Simulation summary

Mo1 Se1 Te1 (Pm, #6) by vdW-DF3-opt1 => volume per atom 23.1 Å³ per atom
As1 H1 Sr1 (P2₁/m, #11) by rSCAN => volume per atom 22.4 Å³ per atom
H4 Li1 N1 S4 W1 (I-4, #82) by DFT-LDA => volume per atom 15.4 Å³ per atom
A15 Mo3Si (Pm-3n) by HSE06 hybrid DFT => volume per atom 14.4 Å³ per atom; vs measured: volume = 14.64 Å³/atom (diffraction)
Mg1 Pt2 Si2 Sr1 (P-3m1, #164) by PET-OMAD-S (machine-learned potential) => volume per atom 18.8 Å³ per atom
Pd3 Ti1 (I4/mmm, #139) by GGA-PBEsol => volume per atom 14.5 Å³ per atom; vs measured: Pd3 Ti1 (Pm-3m): volume = 13.94 Å³/atom (diffraction)
As2 Cu3 O8 (P-1, #2) by r2SCAN meta-GGA (remark: not the ground state) => volume per atom 11.8 Å³ per atom; vs measured: As2 Cu3 O8 (P21/c): volume = 11.37 Å³/atom (diffraction)
nickel ditelluride (Pnnm, #58) by OFR2 => volume per atom 22.1 Å³ per atom; vs measured: NiTe2 (P-3m1): volume = 22.94 Å³/atom (diffraction)